We ran GGA-PBE on spinel MgRh2O4 (Fd-3m) and found that its computed direct gap Eg,dir is 1.083 eV.

When Ga6P5As (P3m1) (+6.75% shear strain between [0001] and [1-100]) is calculated with PBE0@PBE, the computed direct gap Eg,dir is 2.413 eV.

When Mg4PbSiO8 (F-43m) is calculated with HSE06@PBE, the computed direct gap Eg,dir is 3.444 eV.

We ran GGA-PBEsol on PbGeSiN4 (Pm) (on the lattice of SnGeSiN4) and found that its computed direct gap Eg,dir is 0.498 eV.

We ran GFN1-xTB (tight binding) on WMoSe4 (P-6m2) (+3% biaxial strain in the (0001) plane) and found that its computed direct gap Eg,dir is 1.025 eV. In experiments on unstrained WMoSe4 (alloy, P63/mmc), the smallest direct gap is 1.56 eV (optical absorption at room temperature).

We ran HSE06@PBE on GaAlB2N4 (#156) and found that its computed direct gap Eg,dir is 4.230 eV.

We ran PBE+D3(BJ) on tetragonal LaOBiS2 (+0.75% uniaxial strain along [110]) and found that its computed direct gap Eg,dir is 0.897 eV. Experiment gives LaOBiS2 (P4/nmm) an optical gap of 1.0 eV (from a Tauc plot that assumes a direct transition, at an unstated temperature, by diffuse reflectance, on a powder).

When YIn2Al2N5 (#8) (-1% uniaxial strain along [010]) is calculated with RPBE, the computed direct gap Eg,dir is 1.452 eV.